Simulation summary

1. LiMgH3 (space group R3c): r2SCAN+D3(BJ) cell volume per atom 9.1 A^3/atom
2. A15 W, +0.5% uniaxial strain along [110]: DFT (PBEsol) cell volume per atom 16.0 A^3/atom [experiment: unstrained W (Pm-3n): volume 16.42 Å³/atom (diffraction)]
3. 3R-WS2 (space group R3m), at 2 GPa: r2SCAN+D3(BJ) cell volume per atom 17.3 A^3/atom [experiment: WS2 (R3m) at ambient pressure: volume 17.74 Å³/atom (diffraction)]
4. SrAg5 (space group F-43m), at 2 GPa: DFT (r2SCAN) cell volume per atom 20.3 A^3/atom [experiment: SrAg5 (P6/mmm) at ambient pressure: volume 21.47 Å³/atom (diffraction)]
5. Co3Si (space group Pm-3m, #221): DFT (PBEsol) cell volume per atom 10.2 A^3/atom
6. Ir2CuZn (space group P4mm, #99): DFT (PBEsol) cell volume per atom 13.3 A^3/atom
7. Ca2ZnO2ClBr (space group I4mm, #107): SevenNet-l3i5+D3(BJ) (machine-learned potential) cell volume per atom 17.2 A^3/atom
8. VH (space group Cccm, #66): vdW-DF3-opt2 cell volume per atom 7.8 A^3/atom
9. In3AlNSb3 (space group Cm, #8): DFT (r2SCAN) cell volume per atom 25.3 A^3/atom
10. BaCuAuF6 (space group C2, #5): DFT (r2SCAN) cell volume per atom 15.9 A^3/atom
11. Rh2CoAl3 (space group P4/mmm, #123): PET-OMat-S (machine-learned potential) cell volume per atom 12.9 A^3/atom
12. PbSe2 (space group I4/mcm, #140), +1.5% biaxial strain in the (001) plane: GFN1-xTB (tight binding) cell volume per atom 23.6 A^3/atom